DFT results

HSE06 hybrid DFT predicts that S substituting for Se (site 3 of 4) in RbSb2Se4 (space group P-1) (1 in 24) has a theoretical largest eigenvalue gap in the neighborhood of the Fermi level of 1.720 eV and a theoretical energy gap between occupied and unoccupied states of 1.720 eV. HSE06 hybrid DFT predicts that a Sr dopant on a Mg site (Sr$_{Mg}$) in NiAs-type MgTe (space group No. 194) (1 out of 24) has a theoretical largest eigenvalue gap in the neighborhood of the Fermi level of 1.592 eV and a theoretical energy gap between occupied and unoccupied states of 1.592 eV. In experiments on undoped MgTe (phase not stated), the band gap is 3.49 eV. HSE06 hybrid DFT gives a Cl dopant on a Se site (Cl$_{Se}$) (site 2 of 2) in MgZnSe$_{2}$ (space group No. 26) (1 out of 16) a theoretical largest eigenvalue gap in the neighborhood of the Fermi level of 2.794 eV and a theoretical energy gap between occupied and unoccupied states of 0.000 eV. HSE06 hybrid DFT predicts that Sn substituting for I (site 3 of 4) in BaPdI4O12 (space group P1) (25% Sn) (remark: doubtful) has a theoretical largest eigenvalue gap in the neighborhood of the Fermi level of 1.633 eV. In the lab, undoped BaPdI4O12 (P1) shows a band gap of 1.97 eV (UV-vis diffuse reflectance). HSE06 hybrid DFT gives a neutral P-on-As antisite (P$_{As}$) (site 3 of 3) in Al$_{6}$P$_{2}$As$_{3}$Sb (space group No. 156) (48-site supercell) a theoretical largest eigenvalue gap in the neighborhood of the Fermi level of 1.104 eV and a theoretical energy gap between occupied and unoccupied states of 1.104 eV. HSE06 hybrid DFT gives Ba substituting for Rb in Cs3RbBr4 (space group I4/mmm) (1 in 5) a theoretical largest eigenvalue gap in the neighborhood of the Fermi level of 5.153 eV and a theoretical energy gap between occupied and unoccupied states of 0.000 eV. r2SCAN+D4 gives MgCd$_{2}$S$_{3}$ (space group No. 156) a theoretical largest eigenvalue gap in the neighborhood of the Fermi level of 2.052 eV and a theoretical energy gap between occupied and unoccupied states of 2.052 eV. HSE06 hybrid DFT gives the neutral Rb vacancy (V$_{Rb}$) (site 2 of 2) in Rb$_{2}$O (space group No. 166) (24-site supercell) a theoretical largest eigenvalue gap in the neighborhood of the Fermi level of 0.534 eV, a theoretical energy gap between occupied and unoccupied states of 0.206 eV, a net spin magnetisation per cell of 1 μ_B and a max. atomic spin moment m$_{s}$ of 0.353 μ_B. HSE06 hybrid DFT predicts that zircon-type LuVO$_{4}$ (space group No. 141) has a theoretical largest eigenvalue gap in the neighborhood of the Fermi level of 4.478 eV and a theoretical energy gap between occupied and unoccupied states of 4.478 eV. In experiments on it, the band gap is 3.79 eV (normal-incidence reflectance maximum). HSE06+D3(BJ) predicts that a neutral Se-on-S antisite (Se$_{S}$) (next to 3 Ge) in SnGeS$_{2}$Se$_{2}$ (space group No. 156) (24-site supercell) has a theoretical largest eigenvalue gap in the neighborhood of the Fermi level of 0.783 eV and a theoretical energy gap between occupied and unoccupied states of 0.783 eV. PBE0 gives a Fe dopant on a Ru site (Fe$_{Ru}$) in La$_{5}$Ru$_{3}$Al$_{2}$ (space group No. 199) (1 out of 12) (remark: doubtful) a theoretical largest eigenvalue gap in the neighborhood of the Fermi level of 0.570 eV and a theoretical energy gap between occupied and unoccupied states of 0.570 eV. MS1 gives the neutral As vacancy (V$_{As}$) (site 3 of 3) in In$_{4}$GaP$_{2}$As$_{3}$ (space group No. 1) (30-site supercell) a theoretical largest eigenvalue gap in the neighborhood of the Fermi level of 0.351 eV and a theoretical energy gap between occupied and unoccupied states of 0.000 eV. PBE0-1/3 predicts that Sn$_{7}$Ge$_{6}$Si$_{3}$ (space group No. 6) (remark: doubtful: the cell isn't fully relaxed) has a theoretical largest eigenvalue gap in the neighborhood of the Fermi level of 0.790 eV and a theoretical energy gap between occupied and unoccupied states of 0.790 eV. HSE06 hybrid DFT gives Sc$_{5}$In$_{3}$N$_{8}$ (space group No. 38) a theoretical largest eigenvalue gap in the neighborhood of the Fermi level of 2.238 eV and a theoretical energy gap between occupied and unoccupied states of 2.238 eV. HSE06 hybrid DFT gives a P dopant on an O site (P$_{O}$) in 2H delafossite AgAlO$_{2}$ (1 out of 16) a theoretical largest eigenvalue gap in the neighborhood of the Fermi level of 0.803 eV and a theoretical energy gap between occupied and unoccupied states of 0.000 eV. As measured, undoped AgAlO2 (orthorhombic β, Pna21) has a band gap of 2.95 eV. PBEsol+SOC gives InAl$_{6}$N$_{7}$ (space group No. 44) a theoretical largest eigenvalue gap in the neighborhood of the Fermi level of 2.335 eV and a theoretical energy gap between occupied and unoccupied states of 2.335 eV. r2SCAN meta-GGA predicts that an As dopant on a Bi site (As$_{Bi}$) in anti-Ruddlesden–Popper Ca$_{4}$Bi$_{2}$O (1 out of 10) has a theoretical largest eigenvalue gap in the neighborhood of the Fermi level of 1.242 eV and a theoretical energy gap between occupied and unoccupied states of 1.242 eV. TPSSh predicts that a neutral As-on-Sb antisite (As$_{Sb}$) in InAl$_{3}$As$_{3}$Sb (space group No. 160) (32-site supercell) has a theoretical largest eigenvalue gap in the neighborhood of the Fermi level of 1.241 eV and a theoretical energy gap between occupied and unoccupied states of 1.241 eV. HSE06 hybrid DFT gives InGa$_{7}$As$_{8}$ (space group No. 6) a theoretical largest eigenvalue gap in the neighborhood of the Fermi level of 1.095 eV and a theoretical energy gap between occupied and unoccupied states of 1.095 eV. r2SCAN meta-GGA predicts that Ga7AlP8 (space group R3m) has a theoretical largest eigenvalue gap in the neighborhood of the Fermi level of 1.859 eV and a theoretical energy gap between occupied and unoccupied states of 1.859 eV. DFT (PBEsol) gives MgHgZn$_{4}$S$_{6}$ (space group No. 156) a theoretical largest eigenvalue gap in the neighborhood of the Fermi level of 0.966 eV and a theoretical energy gap between occupied and unoccupied states of 0.966 eV. HSE06 hybrid DFT gives Ga substituting for Cu in CuAlTe2 (space group I-42d) (1 in 10) a theoretical largest eigenvalue gap in the neighborhood of the Fermi level of 1.382 eV and a theoretical energy gap between occupied and unoccupied states of 1.382 eV. As measured, undoped CuAlTe2 (I-42d) has a band gap of 2.06 eV. DSH gives TeS$_{2}$ (space group No. 5) a theoretical largest eigenvalue gap in the neighborhood of the Fermi level of 1.924 eV and a theoretical energy gap between occupied and unoccupied states of 1.924 eV. HSE06 hybrid DFT predicts that a Se dopant on an I site (Se$_{I}$) in Li$_{3}$ClI$_{2}$ (space group No. 44) (1 out of 10) has a theoretical largest eigenvalue gap in the neighborhood of the Fermi level of 3.265 eV, a theoretical energy gap between occupied and unoccupied states of 1.699 eV, a net spin magnetisation per cell of 1 μ_B and a max. atomic spin moment m$_{s}$ of 0.561 μ_B.